{"formula": "K2Sn2Se5", "sg": "C2/c", "xc": "HSE06@PBE", "calculated smallest direct gap [eV]": 1.782}
{"formula": "gamma-tin nitride", "xc": "HSE06@PBE", "calculated smallest direct gap [eV]": 1.211, "experiment": "band gap = 1.6 eV (powder, soft X-ray absorption and emission spectroscopy)"}
{"formula": "CdHfCl6", "sg": "R-3m", "xc": "DFT-LDA", "calculated smallest direct gap [eV]": 3.592}
{"formula": "AgAuS", "sg": "Cmcm, no. 63", "xc": "r2SCAN0", "remark": "doubtful: the k-mesh, or the interpolation on it, may be too coarse", "calculated smallest direct gap [eV]": 2.162}
{"formula": "RuSe2 (ruthenium diselenide)", "sg": "Pnnm, no. 58", "case": "-2.4% uniaxial strain along [010], other dimensions held", "xc": "DFT-LDA", "calculated smallest direct gap [eV]": 1.176}
{"formula": "AlIn2N7Sc4", "sg": "Imm2, no. 44", "xc": "GGA-PBE", "calculated smallest direct gap [eV]": 1.127}
{"formula": "Ge2O5Sc2", "sg": "P-3m1, no. 164", "xc": "LDA (VWN)", "calculated smallest direct gap [eV]": 1.055}
{"formula": "BaHf2O6Sr", "sg": "R3m, no. 160", "xc": "r2SCAN0", "calculated smallest direct gap [eV]": 6.381}
{"formula": "high quartz (silica)", "xc": "HSE06 hybrid DFT", "calculated smallest direct gap [eV]": 7.707, "experiment": "SiO2 (P42/mnm): optical gap = 8.75 eV (single crystal, 290 K, optical absorption threshold)"}
{"formula": "PbS", "case": "sheet", "xc": "r2SCAN meta-GGA", "calculated smallest direct gap [eV]": 2.110}
{"formula": "cubic indium phosphide", "sg": "F-43m, no. 216", "xc": "GW (G₀W₀@PBE)", "calculated smallest direct gap [eV]": 1.023, "experiment": "band gap = 1.29 eV (298 K)"}
{"formula": "CuGaSTe", "sg": "I212121, no. 24", "xc": "HSEsol", "calculated smallest direct gap [eV]": 1.095}
{"formula": "GaN3ScY", "sg": "P3m1, no. 156", "case": "on the lattice of ScInGaN3", "xc": "HSE06 hybrid DFT", "calculated smallest direct gap [eV]": 2.746}
{"formula": "Bi2Se3 (bismuth selenide)", "sg": "Pnma, no. 62", "case": "-2.4% biaxial strain in the (010) plane, other dimensions held", "xc": "HSE06@PBE", "calculated smallest direct gap [eV]": 1.223, "experiment": "unstrained Bi2Se3 (tetradymite, R-3m): band gap = 0.27 eV (298 K)"}
{"formula": "Al7BN8", "sg": "P3m1, no. 156", "xc": "HSE06@PBE", "calculated smallest direct gap [eV]": 5.397}
{"formula": "Mg2N4SiSn", "sg": "I-4, no. 82", "xc": "GGA-PBEsol", "calculated smallest direct gap [eV]": 2.350}
{"formula": "BGaNP", "sg": "P-6m2, no. 187", "xc": "optB86b-vdW", "calculated smallest direct gap [eV]": 0.881}
{"formula": "Ga5Al3N8", "sg": "P3m1", "case": "+1% uniaxial strain along [1-100]", "xc": "GGA-PBEsol", "calculated smallest direct gap [eV]": 2.370}
{"formula": "HfZrO4 (HZO)", "sg": "P-4m2, no. 115", "xc": "GW (G₀W₀@PBE)", "calculated smallest direct gap [eV]": 5.922}
{"formula": "C2SbV", "case": "sheet", "xc": "GLLB-SC", "calculated smallest direct gap [eV]": 1.840}
{"formula": "As2CaCd2", "sg": "P-3m1, no. 164", "xc": "HSE06@PBE", "calculated smallest direct gap [eV]": 0.782}
{"formula": "Li2TaSbO6", "sg": "R3", "xc": "SCAN", "calculated smallest direct gap [eV]": 3.780}
{"formula": "Al2GaN3", "sg": "Immm, no. 71", "case": "-0.8% uniaxial strain along [100]", "xc": "HSE06@PBE", "calculated smallest direct gap [eV]": 4.214, "experiment": "Al2GaN3 (alloy, P63mc): band gap = 4.87 eV (film, optical transmittance and reflectance)"}
{"formula": "Li2Nb4O11", "sg": "C2/m", "xc": "rev-vdW-DF2", "calculated smallest direct gap [eV]": 2.628}